CdTiCl₆, Hf incorporated on the Ti sublattice in a sheet, 1 of 4 replaced; HSE06; calculated largest energy gap near the Fermi level: 3.472 eV; calculated HOMO-LUMO energy gap ΔEHL: 3.472 eV
ordered InSb₀.₅As₀.₅ [I-42d, tetragonal]; r2SCAN+SOC; electronic density of states near the Fermi level (within about 0.4 eV): 0.411 states/eV per atom
Y₃TaO₇ [Cmcm, orthorhombic]; MACE-MPA-0+D3(BJ) (machine-learned potential); formation energy from the elements: -3.6 eV per atom
CrB-type zirconium monosilicide, neutral Si self-interstitial, supercell of 24 atoms; PBEsol; displacement d_max of the most displaced host atom: 0.447 angstrom
TaNbO₅(010) surface [P2₁/m, monoclinic], slab thickness = 3.8 Å; HSE06@PBE; calculated bandgap energy: 4.7 eV
2H-silicon carbide(10-10) surface [P6₃mc, hexagonal], 10.7 Å thick hydrogen-passivated film; PBE0@PBE; calculated bandgap energy: 4.4 eV; vs experiment: bulk SiC (P63mc): band gap = 3.33 eV (optical)
ordered Hf₀.₇₅Zr₀.₂₅O₂ [I-42m, tetragonal], neutral Hf vacancy defect (site 2 of 2), supercell of 24 atoms; PBE; calculated largest energy gap near the Fermi level: 3.742 eV; calculated HOMO-LUMO energy gap ΔEHL: 0.000 eV
Na2LiN3O6 [Imm2], (010) surface, 5.1 Å film; r2SCAN+rVV10; calculated bandgap energy: 2.8 eV
C54 titanium disilicide(001) surface [Fddd, orthorhombic], slab thickness = 10.6 Å; PBE (remark: doubtful: it includes the strain energy of another functional's geometry); surface energy: 1.9 J/m2
Cu2GaAlO4 [P-3m1], (11-20) surface, 4.4 Å film; PBE; E_vac − E_CBM: 3.8 eV
CuAl₃ [C2/m, monoclinic]; PW91; electronic density of states near the Fermi level (within about 0.2 eV): 0.347 states/eV per atom; Fermi velocity averaged over the Fermi surface: 11.10 10⁵ m/s
Si₂As₂O [Cmc2₁, orthorhombic]; PBEsol; lattice parameter a: 10.40 angstrom; lattice constant b: 6.313 angstrom; c-axis lattice parameter: 6.018 angstrom; calculated density: 3.733 g/cc; mean nearest-neighbor separation: 1.944 angstrom; minimum interatomic distance: 1.674 angstrom